Computed values

formula; symmetry; system; experiment; theory; result
tetragonal K2PdCl4 (potassium tetrachloropalladate(II)); P4/mmm, No. 123; (001)-plane biaxial strain: +0.75%; unstrained K2PdCl4 (P4/mmm): volume 28.77 Å³/atom (diffraction); r2SCAN; cell volume per atom 29.4 A^3/atom
orthorhombic CdZn3SeTe3; Pmm2, No. 25; -; -; PBEsol; "v_t (polycrystal) 1.947 km/s; θ_D from elastic constants 213.7 K"
8H-ZnS; P63mc; -1.2% biaxial strain in the (0001) plane; unstrained ZnS (8H, P63mc): band gap 3.83 eV; HSE06@PBE; calculated smallest direct gap 3.373 eV
tetragonal strontium niobium titanium oxide (Sr2NbTiO6); P4/mmm, No. 123; (001)-plane biaxial strain: -1.5%; -; PBEsol; cell volume per atom 12.2 A^3/atom
LiSe2O2Cl; Imm2; -; -; r2SCAN+D3(BJ); m_e* 1.60 m0
hexagonal rhenium diboride; -; -; a = 2.9, c = 7.478 Å (hexagonal, powder), density 12.68 g/cm³ (hexagonal, theoretical density from lattice); r2SCAN; "cell length a 2.907 Å; unit-cell parameter c 7.471 Å; density 12.62 g/cc; mean nearest-neighbor separation 1.959 Å; shortest Re–X distance (X in the first shell) 2.226 Å; longest Re bond length in the first coordination shell 2.257 Å"
monoclinic yttrium gallium aluminum nitride (YGaAl2N4); Pm, No. 6; in the unit cell of InGaAl2N4; -; r2SCAN; m_e* 0.30 m0
trigonal indium gallium telluride (InGa3Te4); P3m1, No. 156; -; -; SCAN; calculated band gap E_g 0.33 eV
orthorhombic Zr4O7Te; Pmm2, No. 25; -; -; PET-OMAD-S (machine-learned potential); cell volume per atom 14.1 A^3/atom
MoSi2-type Au2Al; -; -; -; PBE+D3(BJ)-ATM; cell volume per atom 16.3 A^3/atom
NbSi4C3Ge2; P3m1; -; -; rVV10; formation energy per atom 0.12 eV per atom
cubic zinc iron silicide (Zn2FeSi); Fm-3m, No. 225; in the unit cell of Co2FeSi; -; LDA; net spin moment 0.00 μB per atom